When germanium is calculated with DFT-r2SCAN, the shear modulus (Hill average) is 54.94 GPa, the Young's modulus (Hill average) is 132.0 GPa, the elastic constant C11 is 127.8 GPa, the elastic constant C12 is 46.43 GPa and the elastic constant C44 is 67.16 GPa. In experiments on it, the shear modulus is 52 GPa (300 K, sqrt(C44(C11-C12)/2) from single-crystal constants), the Young's modulus is 130 GPa, the C11 is 129 GPa (single crystal, 300 K), the C12 is 48.26 GPa (diamond, single crystal, 298 K) and the C44 is 67.1 GPa (single crystal, 298 K). We ran DFT-PBE on wurtzite indium(III) antimonide (started as wurtzite) and found that its shear modulus (Hill average) is 18.69 GPa, its Young's modulus (Hill average) is 47.93 GPa, its elastic constant C11 is 63.86 GPa, its elastic constant C12 is 26.61 GPa, its elastic constant C13 is 18.51 GPa and its elastic constant C33 is 75.01 GPa. Measurements on InSb (F-43m) find a shear modulus of 23 GPa (isotropic average). Measurements on InSb (zincblende, F-43m) find a Young's modulus of 61.9 GPa (isotropic polycrystal average). When Ba3In2O6 [I4/mmm] is calculated with DFT-PBEsol, the shear modulus (Hill average) is 38.37 GPa, the Young's modulus (Hill average) is 102.0 GPa, the elastic constant C11 is 142.6 GPa, the elastic constant C12 is 108.6 GPa and the elastic constant C13 is 60.16 GPa. We ran MACE-MPA-0 (machine-learned potential) on TaHfPb$_2$O$_6$ [P4/mmm] and found that its shear modulus (Hill average) is 64.65 GPa, its Young's modulus (Hill average) is 171.9 GPa, its elastic constant C11 is 299.0 GPa, its elastic constant C12 is 99.46 GPa, its elastic constant C13 is 104.5 GPa and its elastic constant C33 is 294.7 GPa. We ran PBE+D3 on Bi$_4$PO$_4$I [C2/m] and found that its shear modulus (Hill average) is 32.06 GPa and its Young's modulus (Hill average) is 78.77 GPa. We ran DFT (LDA) on GeSb$_4$S$_4$ [P$\bar{3}$m1] and found that its shear modulus (Hill average) is 32.76 GPa, its Young's modulus (Hill average) is 81.20 GPa, its elastic constant C11 is 114.2 GPa, its elastic constant C12 is 32.90 GPa, its elastic constant C13 is 35.63 GPa and its elastic constant C33 is 56.53 GPa. We ran DFT-PBEsol on HZO [Cmmm] and found that its shear modulus (Hill average) is 100.4 GPa, its Young's modulus (Hill average) is 261.4 GPa, its Poisson's ratio (Hill average) is 0.302, its longitudinal speed of sound in a polycrystal is 6.927 km/s and its transverse speed of sound in a polycrystal is 3.692 km/s. We ran vdW-DF-cx on SnGe [F-43m] and found that its shear modulus (Hill average) is 30.25 GPa, its Young's modulus (Hill average) is 75.94 GPa, its elastic constant C11 is 80.55 GPa and its elastic constant C44 is 37.85 GPa. We ran MACE-MPA-0 (machine-learned potential) on SbGaAs$_2$ [Cm] and found that its shear modulus (Hill average) is 16.20 GPa and its Young's modulus (Hill average) is 40.83 GPa. We ran PET-OMat-S (machine-learned potential) on Ag$_2$Co$_3$Tm [P6/mmm] and found that its shear modulus (Hill average) is 53.46 GPa, its Young's modulus (Hill average) is 139.5 GPa, its elastic constant C11 is 200.7 GPa, its elastic constant C12 is 91.84 GPa, its elastic constant C13 is 65.61 GPa and its elastic constant C33 is 225.8 GPa. We ran MACE-MPA-0 (machine-learned potential) on Ga$_6$Sb$_5$As [P3m1] and found that its shear modulus (Hill average) is 25.52 GPa, its Young's modulus (Hill average) is 65.33 GPa, its elastic constant C11 is 90.27 GPa, its elastic constant C12 is 32.42 GPa, its elastic constant C13 is 25.35 GPa and its elastic constant C33 is 98.24 GPa. We ran MACE-MPA-0 (machine-learned potential) on Mn5Co4Ni [P4/mmm] and found that its shear modulus (Hill average) is 95.64 GPa, its Young's modulus (Hill average) is 242.1 GPa, its elastic constant C11 is 246.0 GPa, its elastic constant C12 is 134.5 GPa, its elastic constant C13 is 134.1 GPa and its elastic constant C33 is 252.2 GPa. When beta1-trinickel silicide is calculated with MACE-MPA-0 (machine-learned potential), the shear modulus (Hill average) is 96.77 GPa, the Young's modulus (Hill average) is 251.7 GPa, the elastic constant C11 is 292.1 GPa, the elastic constant C12 is 169.1 GPa and the elastic constant C44 is 131.2 GPa. Measurements on it find a Young's modulus of 139.3 GPa. We ran SevenNet-0 (machine-learned potential) on Ge$_2$OF$_5$ [C2/m] and found that its shear modulus (Hill average) is 23.43 GPa, its Young's modulus (Hill average) is 62.65 GPa, its Poisson's ratio (Hill average) is 0.337, its longitudinal speed of sound in a polycrystal is 4.665 km/s, its transverse speed of sound in a polycrystal is 2.312 km/s and its elastic Debye temperature is 336.2 K. We ran PET-OMat-S (machine-learned potential) on zirconium mononitride [Fm$\bar{3}$m] (on the lattice of TiN) and found that its shear modulus (Hill average) is 168.6 GPa, its Young's modulus (Hill average) is 464.8 GPa, its elastic constant C11 is 1363 GPa, its elastic constant C12 is 275.1 GPa and its elastic constant C44 is 55.37 GPa. Measurements on unstrained ZrN (cubic rocksalt, Fm-3m) find a shear modulus of 157 GPa. Measurements on unstrained ZrN (fcc, Fm-3m) find a Young's modulus of 510 GPa. We ran PET-MAD-S 1.6 (machine-learned potential) on In$_3$Ga$_2$P$_3$As$_2$ [Imm2] and found that its shear modulus (Hill average) is 35.18 GPa and its Young's modulus (Hill average) is 89.18 GPa. When VMnSr$_2$O$_6$ [P4/mmm] is calculated with PET-OMat-S (machine-learned potential), the shear modulus (Hill average) is 79.86 GPa, the Young's modulus (Hill average) is 197.9 GPa, the elastic constant C11 is 262.4 GPa, the elastic constant C12 is 89.28 GPa, the elastic constant C13 is 86.05 GPa and the elastic constant C33 is 141.6 GPa. When CoMgO$_2$ [Pmn2$_1$] is calculated with DFT-PBEsol (remark: not the ground state), the shear modulus (Hill average) is 28.15 GPa, the Young's modulus (Hill average) is 78.44 GPa, the highest zone-centre vibration of the computed cell is 575.6 cm⁻¹ and the largest spin moment on one atom is 2.318 μB. When ZnCdSe$_2$ [P3m1] is calculated with DFT (LDA), the shear modulus (Hill average) is 21.56 GPa, the Young's modulus (Hill average) is 57.94 GPa, the elastic constant C11 is 88.78 GPa, the elastic constant C12 is 48.15 GPa and the elastic constant C13 is 41.90 GPa. We ran SevenNet-0 (machine-learned potential) on W$_2$TaMo [P4/mmm] and found that its shear modulus (Hill average) is 49.24 GPa, its Young's modulus (Hill average) is 139.6 GPa, its elastic constant C11 is 357.3 GPa, its elastic constant C12 is 243.2 GPa, its elastic constant C13 is 249.4 GPa and its elastic constant C33 is 335.6 GPa. When Cd$_2$CaPSb [P3m1] is calculated with PET-MAD-S 1.6 (machine-learned potential), the shear modulus (Hill average) is 26.86 GPa, the Young's modulus (Hill average) is 68.44 GPa, the elastic constant C11 is 92.99 GPa, the elastic constant C12 is 35.75 GPa, the elastic constant C13 is 29.16 GPa and the elastic constant C33 is 82.03 GPa. When In$_2$GeSnO$_7$ [Cm] is calculated with MACE-MPA-0+D3(BJ) (machine-learned potential), the shear modulus (Hill average) is 41.49 GPa, the Young's modulus (Hill average) is 109.2 GPa, the Poisson's ratio (Hill average) is 0.316, the longitudinal speed of sound in a polycrystal is 5.176 km/s, the transverse speed of sound in a polycrystal is 2.687 km/s and the elastic Debye temperature is 371.5 K. When CdI2-type magnesium dichloride is calculated with PET-OMat-S+D3(BJ) (machine-learned potential), the shear modulus (Hill average) is 15.39 GPa, the Young's modulus (Hill average) is 38.17 GPa, the energy relative to the R-3m structure is -0.02 meV/atom and the Poisson's ratio (Hill average) is 0.240. We ran PET-MAD-S 1.6 (machine-learned potential) on cuprite (dicopper oxide) and found that its shear modulus (Hill average) is 9.36 GPa, its Young's modulus (Hill average) is 27.41 GPa, its elastic constant C11 is 145.8 GPa, its elastic constant C12 is 119.0 GPa, its elastic constant C44 is 7.35 GPa and its Poisson's ratio (Hill average) is 0.464. Measurements on Cu2O (Pn-3m) find a shear modulus of 10.35 GPa (cuprite), a Young's modulus of 30.12 GPa (cuprite), a C11 of 121 GPa, a C12 of 105 GPa (cuprite, simple cubic, quoted earlier experiment), a C44 of 10.9 GPa (4 K, ultrasonic pulse echo) and a Poisson's ratio of 0.454 (single crystal, ultrasonic).